{"compound": "trigonal CaBiAsO₆", "space_group": "P312", "system": "-1% (11-20) biaxial strain", "method": "MACE-MPA-0+D3(BJ) (machine-learned potential)", "volume per atom [Å³/atom]": 13.1}
{"compound": "cubic Rb₂NaIrO₆", "space_group": "Fm-3m", "method": "MS0", "median optical excitation energy [eV]": 2.020}
{"compound": "orthorhombic TiAgZnAl", "space_group": "Pmmm", "method": "PET-OMat-S (machine-learned potential)", "lowest optical phonon frequency at Γ (imaginary shown as negative) [cm^-1]": 97.42}
{"compound": "FeB", "space_group": "P-6m2", "system": "+2.25% biaxial strain in the (11-20) plane", "experiment": "unstrained FeB (Pnma): volume = 8.23 Å³/atom (300 K, diffraction)", "method": "LDA", "volume per atom [Å³/atom]": 8.0}